First-principles data

| compound | space group | theory | remark | result | experiment |
|---|---|---|---|---|---|
| 8H-SiC | - | HSE06 hybrid DFT | - | strongest infrared line in HSE06 811 cm⁻¹; strength of the strongest infrared line in HSE06 1711 km/mol per formula unit; strength per volume of all the infrared lines in HSE06 126.15 km/mol per Å³; share of the strongest infrared line in the strength of all, in HSE06 66 %; highest vibration at Γ, without the longitudinal shift, in HSE06 979 cm⁻¹ | SiC (3-layer polytype, F-43m): highest zone-centre phonon = 795 cm⁻¹ (Raman) |
| GaAlN2 | P3m1 | HSE06 hybrid DFT | with a line 90% as strong at 607 cm⁻¹ | strongest infrared line in HSE06 646 cm⁻¹ | - |
| GaGeO₃ | P3̄1m | HSE06 hybrid DFT | - | strongest infrared line in HSE06 647 cm⁻¹; strength of the strongest infrared line in HSE06 1228 km/mol per formula unit; strength per volume of all the infrared lines in HSE06 57.74 km/mol per Å³; share of the strongest infrared line in the strength of all, in HSE06 34 %; highest vibration at Γ, without the longitudinal shift, in HSE06 811 cm⁻¹ | - |
| anticotunnite Li₂O | - | HSE06 hybrid DFT | - | strongest infrared line in HSE06 296 cm⁻¹; strength of the strongest infrared line in HSE06 371 km/mol per formula unit; strength per volume of all the infrared lines in HSE06 64.66 km/mol per Å³; share of the strongest infrared line in the strength of all, in HSE06 25 %; highest vibration at Γ, without the longitudinal shift, in HSE06 688 cm⁻¹ | Li2O (antifluorite, Fm-3m): highest zone-centre phonon = 520 cm⁻¹ (powder, Raman spectroscopy) |